DFT results

formula	symmetry	system	method	remark	result	experimental value
ZrMoSi2C4	#156	ordered, space group P3m1, 10% unlike pairs	r2SCAN+D3(BJ)-ATM	-	volume 12.3 Å³/atom	-
ordered La2Ni2GeAs0.5P0.5	#44	[010] axis strained uniaxially by +2.4%	LDA	-	calculated band gap 0.00 eV	-
Fe3Co2Pt intermetallic	#164	constrained to the Fe3Co2Ni lattice	r2SCAN	-	mean distance to the nearest neighbour 2.384 Å; mean distance from the Pt site to its 8 nearest neighbours 2.497 Å	-
iron nitride Fe4N3	#139	-	PBEsol	-	density 7.392 g/cm³; mean distance to the nearest neighbour 1.946 Å; lattice constant a 3.927 Å; lattice constant c 7.731 Å; mean distance from the Fe site to its first shell of neighbours 1.963 Å	-
Sc4N2Te3	#62	[100] axis strained uniaxially by +3%	r2SCAN+rVV10	-	energy relative to the unstrained cell 5.393 meV/atom; uniaxial stress, positive in tension 2.555 GPa	-
YCo3	R-3m	+2.4% uniaxial strain along [0001]	vdW-DF-cx	-	calculated band gap 0.00 eV	-
ordered PbS0.5Te0.5	#65	-	HSE06	-	formation energy -0.48 eV/atom	-
magnesium silver tin selenide MgAg2SnSe4	#121	-	r2SCAN	-	density 5.117 g/cm³; mean distance to the nearest neighbour 2.587 Å; lattice constant a 5.936 Å; lattice constant c 12.43 Å; mean distance from the Mg site to its 4 nearest neighbours 2.598 Å	-
infinite-layer YNiO2	#123	-	LDA	doubtful	net magnetic moment 0.00 μB/atom	-
β-InSe	-	+2% (0001) biaxial strain	rev-vdW-DF2	-	calculated band gap 0.00 eV	unstrained InSe (P63/mmc): band gap = 1.34 eV (12 K, photoluminescence)
ordered K3Zn0.5Cd0.5H5	#121	(001) biaxial strain, ε∥ = +2%, ε⊥ = 0	r2SCAN	-	hole mass (harmonic mean over directions) 2.289 m_e; energy relative to the unstrained cell 1.215 meV/atom; mean in-plane stress, positive in tension 0.687 GPa	-
hcp Al	P63/mmc	+1.6% uniaxial strain along [0001]	LDA	-	density of states within about 0.2 eV of the Fermi level 0.422 states/eV per atom; mean Fermi velocity 14.73 10⁵ m/s	-
β-FeSi2	-	-3% (010) biaxial strain	PBEsol	-	calculated smallest direct gap 0.924 eV	unstrained FeSi2 (beta-FeSi2, Cmce): smallest direct gap = 0.89 eV (single crystal, 80 K, photoconductivity)
indium vanadium oxide InVO4	#88	constrained to the ScVO4 lattice	PBEsol	doubtful	hole mass (harmonic mean over directions) 1.627 m_e	-
PdSn	Pnma	-	vdW-DF2	-	density of states within about 0.2 eV of the Fermi level 0.257 states/eV per atom	-
HfZrIrCo intermetallic	#216	-	r2SCAN	not the ground state	calculated band gap 0.00 eV	-
Mn7Os intermetallic	#139	-	PBEsol+DMFT	-	largest lasting moment of a d shell in the paramagnet 0.941 μB; largest instantaneous moment of a d shell 2.234 μB; mass enhancement of the quasiparticles 1.935	-
XeC2O4F2	C2/m	-	HSE06+D3(BJ)	without LO-TO splitting	highest zone-center phonon frequency 2417 cm-1	-
CrOF2	#123	-	RPA@r2SCAN	not the ground state	formation energy -2.23 eV/atom	-
TaPt3 intermetallic	#59	-	PBEsol+SOC	-	density of states within about 0.4 eV of the Fermi level 0.535 states/eV per atom	-
VMnIrRh intermetallic	#47	+3% (001) biaxial strain	r2SCAN	doubtful	net magnetic moment 0.53 μB/atom	-
TiNi3 intermetallic	#59	-	PBEsol	-	volume 11.3 Å³/atom	TiNi3 (P63/mmc): volume = 11.67 Å³/atom (diffraction)
zinc aluminum tin oxide ZnAl2SnO6	#146	-	MACE-MPA-0 (machine-learned potential)	-	lowest optical phonon at the zone centre (negative if imaginary) 135.5 cm⁻¹	-
LaScOS2	#129	constrained to the LaScOSe2 lattice	PBEsol	-	mean electron effective mass 0.52 m_e	-